Task: estimate the PBE result for WC-type NV (P-6m2).
Answer: density of states at the Fermi level 0.139 states/eV per atom

Task: estimate the PET-OMAD-S+D3(BJ) (machine-learned potential) result for In5P2As2Sb (Imm2) (+3% biaxial strain in the (001) plane, other dimensions held).
Answer: energy relative to the unstrained cell 18.35 meV/atom and mean in-plane stress, positive in tension 3.360 GPa

Q: What does PBE0 give for K3P (P6_3/mmc)?
A: The calculated band gap is 1.5 eV.

Task: estimate the r2SCAN result for In2STe (Ima2) (P = 1 GPa).
Answer: calculated band gap 0.0 eV

Task: estimate the GW (G0W0 from PBE) result for AlBN2 (P-4m2).
Answer: calculated smallest direct gap 4.458 eV

Q: What does PBE give for C5Ta4W (I4/m) (+1.5% axial strain in the [001] direction)?
A: The density of states within about 0.2 eV of the Fermi level is 0.356 states/eV per atom and the uniaxial stress, positive in tension is 7.964 GPa.

Q: What does PBEsol give for BInNSb (P3m1) ((0001) biaxial strain, ε = +2.4%)?
A: The lowest optical phonon at the zone centre (negative if imaginary) is 59.39 cm⁻¹.

Q: What does PBE0@PBE give for AsBrPbSr (Pmm2)?
A: The calculated smallest direct gap is 2.345 eV.

Task: estimate the r²SCAN+D3(BJ) result for P4Si3 (P6_3).
Answer: hole mass (harmonic mean over directions) 0.514 m_e

Task: estimate the GLLB-SC result for a sheet of WSe2 (on the lattice of WS2).
Answer: calculated smallest direct gap 2.737 eV

Q: What does AM05 give for Sb (Pm-3m)?
A: The mean Fermi velocity is 16.21 10⁵ m/s.

Task: estimate the CHGNet 0.3.0 (machine-learned potential) result for C2NbTa (P-6) ((0001) biaxial strain, ε = -1.6%).
Answer: energy relative to the unstrained cell 9.191 meV/atom and mean in-plane stress, positive in tension -7.104 GPa

Task: estimate the LDA result for C14 Fe2Sc ((0001) biaxial strain, ε = +1%).
Answer: density of states within about 0.4 eV of the Fermi level 1.132 states/eV per atom, spin polarisation near the Fermi level -4.20 % and largest spin moment on one atom 1.282 μB

When unstrained SnTe (Fm-3m) is measured, the volume is 31.55 Å³/atom (diffraction).
Task: estimate the LAK result for rocksalt SnTe ((001) biaxial strain, ε = +1%).
Answer: volume 36 Å³/atom

Q: What does MACE-MPA-0 (machine-learned potential) give for Ge2NiPd3Si2 (Pm)?
A: The volume is 15 Å³/atom.

Task: estimate the PBEsol result for Al4NiRhRu2 (R-3m) (under uniaxial strain of -3% in the [0001] direction, other dimensions fixed).
Answer: calculated band gap 0.0 eV